DFT results

compound  symmetry  method  remark  atomic volume [Å³/atom]  observed
MgBi2  C2/m  DFT-r2SCAN  -  29.1  -
Ca2MnTaO6  P21/m  DFT-r2SCAN  -  11.8  -
Lu2TlF7  Cmmm  PET-MAD-S 1.6 (machine-learned potential)  -  16.2  -
SnC3Si12  Fmm2  DFT-PBEsol  -  16.4  -
SrAuBi  F-43m  DFT-PBEsol  -  29.3  SrAuBi (P63/mmc): volume = 28.80 Å³/atom (diffraction)
Fe3Co2NiGe3  Amm2  DFT-r2SCAN  -  12.4  -
Rb2PdH2  I4/mmm  MACE-MPA-0 (machine-learned potential)  -  23.9  -
HAlSeO5  C2/c  DFT-HSE06  -  10.6  -
Ca2FeO3Br  P4/nmm  r2SCAN+D3(BJ)  not the ground state  15.3  -
Ag2Ga2TeSe3  P1  PET-OMat-S (machine-learned potential)  -  27.2  -
wurtzite gallium antimonide  -  BEEF-vdW  -  30.6  -
TiCr3CuTe8  R3m  DFT-PBEsol  -  24.5  -
NiV2O6 (nickel metavanadate)  Amm2  DFT-PBEsol  -  14.0  NiV2O6 (P-1): volume = 10.88 Å³/atom (diffraction)
InAlBP3  P3m1  PET-OMAD-S (machine-learned potential)  -  18.8  -
SmCoGe  Pnma  DFT-PBEsol  -  17.1  -
Co2Cu4Al  Cm  DFT-PBEsol  -  11.5  -